Computed values

- YAlInN3 in P3m1, (11-20) facet, slab thickness = 9.7 Å: r2SCAN0 calculated E_g 2.29 eV
- Cu3AgIn3Sn in Pmm2: DFT (PBE) formation energy from the elements 0.03 eV/atom
- Al4Ga2Se5S, two-dimensional (2D) nanosheet: PW91 ionisation energy 5.99 eV
- TiVO4 in I-4m2: DFT (PBEsol) lattice parameter along the a axis 3.743 Å, c-axis lattice parameter 9.365 Å, density 4.122 g/cm³, mean distance to the closest neighbouring atom 1.909 Å, average bond length from Ti to its 6 closest atoms 1.946 Å
- ordered Ca2Si0.5Ge0.5 in P4/mmm, (101) facet, slab thickness = 8.2 Å: PBE0@PBE calculated smallest direct gap 2.026 eV
- Y3Pd4 in R-3, Ag_Pd (site 2 of 3), substituted fraction x = 1/16: DFT (r2SCAN) ΔE_sub 1.11 eV
- zinc-blende GeC: DFT-LDA compression modulus 197 GPa
- Heusler Ni2MnSn in Fm-3m, (110) surface, 4.2 Å film: DFT (PBEsol) magnetic moment 1.10 μB per atom
- InAlO3 in R32: DFT (PBEsol) calculated maximum gap around the Fermi energy 2.208 eV, calculated occupied-unoccupied gap 2.208 eV
- FeSe in P4/nmm, sheet, 3 layers: rev-vdW-DF2 (remark: doubtful) E_vac − E_F 4.58 eV [experimental value: FeSe (P4/nmm): work function 5.05 eV (on the (001) face, by laser photoemission, on a cleaved crystal)]
- BiSb3Se3Te3 in Cm, (010) facet, slab thickness = 4.2 Å: DFT (PBE) ionisation energy 4.98 eV
- cubic NbC: DFT (r2SCAN) (remark: doubtful: it includes the strain energy of another functional's geometry) formation energy from the elements -0.70 eV/atom [experimental value: formation enthalpy -33.2 kcal/mol (298 K)]
- B1 CdO, (001) facet, slab thickness = 14.1 Å: DFT (r2SCAN) EA 4.74 eV
- beta-PbO, two-dimensional (2D) nanosheet, 2L: HSE03 calculated E_g 3.13 eV [experimental value: bulk PbO (Pbcm): band gap 2.7 eV (at an unstated temperature)]
- luzonite Al0.25Ga0.75As in P-43m: DFT (PBEsol) formation energy from the elements -0.34 eV/atom
- ordered Hf0.5Ti0.5O2 in Cm, Nb_Ti (6-fold site), substituted fraction x = 1/8: DFT (PBE) calculated maximum gap around the Fermi energy 3.024 eV, calculated occupied-unoccupied gap 0.000 eV [experimental value: Hf0.5Ti0.5O2 (orthorhombic, Pbcn): optical gap 3.42 eV (film, as deposited, indirect allowed transition, XPS Hf:Ti 0.48:0.52, optical absorption)]
- ordered Cd0.5Hg0.5S in R3m, (11-20) facet, slab thickness = 8.4 Å: DFT (PBE) surface energy γ 0.25 J m-2
- ZrTiGe2Si2 in F222: DFT (PBE) calculated E_g 0.00 eV
- TiSi in Cmmm, (010) facet, slab thickness = 6.2 Å: DFT (PBEsol) E_vac − E_F 3.66 eV
- NaLiNb2O6 in R3, neutral Li vacancy, 40-atom cell: DFT (PBE) net μ_spin per cell 0.954 Bohr magnetons, maximum local spin moment 0.063 Bohr magnetons
- Sb2S2BrI, Se_I in a sheet, Se doping level: 25%: LAK (remark: doubtful) ionisation energy 5.44 eV
- NbAl12 in Im-3, (001) facet, slab thickness = 3.8 Å: optB88-vdW (remark: doubtful: it includes the strain energy of another functional's geometry) surface energy γ 1.13 J m-2
- GeSn3PO7 in Pmm2, middle pair: PET-OMat-S+D3(BJ) (machine-learned potential) pair association energy (negative favors association) -1.268 eV
- CrB4 in Immm: DFT-LDA (remark: doubtful: it includes the strain energy of another functional's geometry) formation energy from the elements -0.35 eV/atom